First-principles data

Formula, Space group, System, expt., Method, Result
cristobalite-like BPO4, -, under biaxial strain of +1.5% in the (100) plane, -, PET-OMAD-S+D3(BJ) (machine-learned potential), orientation-averaged phonon thermal conductivity at 300 K 44.41 W m-1 K-1; basal-plane (⊥ c) lattice thermal conductivity at T = 300 K 45.79 W m-1 K-1; lattice thermal conductivity in the c direction at 300 K 41.65 W m-1 K-1; Tr(κL)/3 at 300 K with zero isotopic mass variance 44.61 W m-1 K-1
zinc-blende AlAs, F-43m, +1% uniaxial strain along [001], unstrained AlAs (F-43m): density = 3.79 g/cm³ (298 K), DFT (PBEsol), crystallographic density Dx 3.682 g cm⁻³; average nearest-neighbor distance ⟨dNN⟩ 2.462 Å; shortest Al–neighbor distance in the first coordination shell 2.462 Å; maximum first-shell Al–neighbour separation r_max 2.462 Å; strain averaged over the two transverse directions -0.329 %
tetragonal AlRu2Ta3, P4/mmm, -, -, DFT (r2SCAN), V/N 16.2 Å^3/atom
tetragonal LiLaSi3, I4mm, -, -, DFT (PBE), V/N 19.0 Å^3/atom
tetragonal SnSi5, I-4m2, under biaxial strain of +3% in the (001) plane, -, DFT (PBEsol), theoretical band gap 0.00 eV
δ′-Al3Li, Pm-3m, -, -, DFT (r2SCAN), C44 45.71 GPa; intraband plasma frequency ωp (isotropic average) 8.794 eV; orientation-averaged ρλ product 8.253 10⁻¹⁶ Ω m²; isotropic Poisson ratio (VRH) 0.222; polycrystalline longitudinal elastic wave velocity vl 7.638 km/s; polycrystalline shear wave velocity 4.568 km/s
matlockite (PbFCl), P4/nmm, -, "band gap = 5.2 eV (single crystal, reflection spectroscopy)", DFT (r2SCAN), theoretical direct band gap 3.957 eV
tetragonal Mo2W, I4/mmm, -, -, DFT (PBEsol), V/N 15.4 Å^3/atom
cubic Ag3LiBr4, Pm-3m, -, -, PET-OMAD-S (machine-learned potential), bulk modulus K 44 GPa
vacancy-ordered double perovskite TiCs2Cl6, -, -, "a = 10.24 Å, density = 3.28 g/cm³ (298 K)", DFT (r2SCAN), lattice parameter a 10.31 Å; crystallographic density Dx 3.187 g cm⁻³; average nearest-neighbor distance ⟨dNN⟩ 2.644 Å; shortest Cl–neighbor distance in the first coordination shell 2.356 Å; maximum first-shell Cl–neighbour separation r_max 2.356 Å
tetragonal CsBr2F, P4/mmm, under biaxial strain of +3% in the (001) plane, -, DFT (r2SCAN), V/N 35.3 Å^3/atom
Ag, Fm-3m, at 4.5 GPa, "Ag (Fm-3m) at ambient pressure: band gap = 0 eV (a metal, no gap)", DFT (PBEsol), theoretical band gap 0.00 eV